{"formula": "AlInO3", "sg": "#161", "case": "biaxially strained by +1.5% in the (11-20) plane", "xc": "DFT-HSE06", "theoretical energy band gap [eV]": 4.02}
{"formula": "Pb5C4Ge", "sg": "#160", "case": "at p = 5 GPa", "xc": "revTPSS", "theoretical energy band gap [eV]": 0.00}
{"formula": "Fe4C", "sg": "Pm-3m", "case": "on the lattice of Fe4N", "xc": "LAK", "theoretical energy band gap [eV]": 0.00}
{"formula": "Ga2ScInO6", "sg": "R3", "case": "-3% biaxial strain in the (0001) plane, other dimensions held", "xc": "rev-vdW-DF2", "theoretical energy band gap [eV]": 3.37}
{"formula": "Al3As2Sb", "sg": "I-4m2", "case": "+1% biaxial strain in the (001) plane", "xc": "B3LYP", "theoretical energy band gap [eV]": 2.40}
{"formula": "ordered In0.5Ga0.5Te", "sg": "#23", "case": "biaxially strained by -1% in the (100) plane", "xc": "DFT-PBE", "theoretical energy band gap [eV]": 0.00}
{"formula": "CoGe", "sg": "Pnma", "xc": "DFT-r2SCAN", "theoretical energy band gap [eV]": 0.00, "experiment": "CoGe (P213): band gap = 0 eV (metallic, no gap)"}
{"formula": "BN", "sg": "#42", "case": "under uniaxial strain of +1.2% in the [100] direction", "xc": "DFT-HSE06", "theoretical energy band gap [eV]": 4.67, "experiment": "unstrained BN (phase not stated): band gap = 5.9 eV (298 K)"}
{"formula": "CdBaOS", "sg": "#160", "xc": "HSE06@PBE", "theoretical energy band gap [eV]": 2.58}
{"formula": "ZrVC2", "sg": "P4/mmm", "case": "+3% biaxial strain in the (001) plane", "xc": "DFT-PBEsol", "theoretical energy band gap [eV]": 0.00}
{"formula": "Co3Pt2PdO6", "sg": "#12", "xc": "DFT-PBE", "theoretical energy band gap [eV]": 0.00}
{"formula": "SnHf2GeO8", "sg": "#71", "case": "biaxially strained by -2.4% in the (001) plane", "xc": "DFT-HSE06", "theoretical energy band gap [eV]": 3.89}
{"formula": "W2SSe3", "sg": "P3m1", "xc": "GFN1-xTB (tight binding)", "theoretical energy band gap [eV]": 1.40}
{"formula": "Al2GaInO6", "sg": "#146", "case": "biaxially strained by -3.6% in the (0001) plane, cell otherwise fixed", "xc": "HSE06@PBE", "theoretical energy band gap [eV]": 5.30}
{"formula": "Pt2Sn2S7Se", "sg": "#156", "case": "biaxially strained by -1.5% in the (0001) plane", "xc": "HSE06@PBE", "remark": "doubtful: the step to a band edge, which was taken from another method's bands, may not hold here", "theoretical energy band gap [eV]": 1.28}
{"formula": "LaCsAsCl", "sg": "#160", "xc": "PBE0@PBE", "theoretical energy band gap [eV]": 3.04}
{"formula": "Nb2TaN3", "sg": "P-6m2", "case": "on the lattice of Nb2VN3", "xc": "DFT-HSE06", "theoretical energy band gap [eV]": 0.00}
{"formula": "PtZnF6", "sg": "#166", "xc": "PBE0@PBE", "theoretical energy band gap [eV]": 5.53}
{"formula": "Bi2Se3", "case": "isolated sheet, under an in-plane biaxial strain of +1%", "xc": "DFT-HSE06", "theoretical energy band gap [eV]": 1.34}
{"formula": "InScNAs", "sg": "P3m1", "xc": "WC", "remark": "doubtful: the gap is so narrow that the bands may be crossed or inverted", "theoretical energy band gap [eV]": 0.10}
{"formula": "PbSnO3", "sg": "P4mm", "xc": "DFT-HSE06", "theoretical energy band gap [eV]": 2.64, "experiment": "PbSnO3 (Fd-3m): band gap = 2.8 eV (powder, UV-vis diffuse reflectance)"}
{"formula": "H4SnN2F2", "sg": "C2/m", "xc": "rev-vdW-DF2", "theoretical energy band gap [eV]": 3.02}
{"formula": "ordered ZrS0.5Se1.5", "case": "isolated sheet", "xc": "DFT (LDA)", "theoretical energy band gap [eV]": 0.74}
{"formula": "rutile-type FeF2", "case": "biaxially strained by +2% in the (001) plane, cell otherwise fixed", "xc": "DFT-r2SCAN", "theoretical energy band gap [eV]": 1.18}
{"formula": "Cd2Mg", "sg": "#227", "xc": "DFT (LDA)", "theoretical energy band gap [eV]": 0.00}
{"formula": "Ge2N2O", "sg": "#36", "case": "ε = +3% along [010], all other strain components zero", "xc": "HSE06@PBE", "theoretical energy band gap [eV]": 3.97}
{"formula": "MgS3", "sg": "P-421m", "xc": "HSE06@PBE", "theoretical energy band gap [eV]": 2.71}
{"formula": "diamond (C)", "case": "under uniaxial strain of -0.5% in the [110] direction", "xc": "DFT-r2SCAN", "theoretical energy band gap [eV]": 4.32, "experiment": "unstrained C (diamond, Fd-3m): band gap = 5.48 eV (CVD)"}
{"formula": "Ga5PAs4", "sg": "R3m", "case": "+0.5% biaxial strain in the (0001) plane", "xc": "DFT-r2SCAN", "theoretical energy band gap [eV]": 1.10, "experiment": "GaP0.2As0.8 (alloy, F-43m): band gap = 1.67 eV (polycrystal, 1e+17 carriers per cm³, 300 K, direct, electroreflectance)"}
{"formula": "ordered Sn0.5Si0.5C", "sg": "#156", "case": "lattice fixed to that of PbSiC2", "xc": "GW (G0W0@PBE)", "theoretical energy band gap [eV]": 1.64}
{"formula": "AlGa2In3As6", "sg": "#8", "xc": "DFT (LDA)", "theoretical energy band gap [eV]": 0.00}
{"formula": "LiNa2Te3", "sg": "#63", "xc": "PW91", "theoretical energy band gap [eV]": 0.00}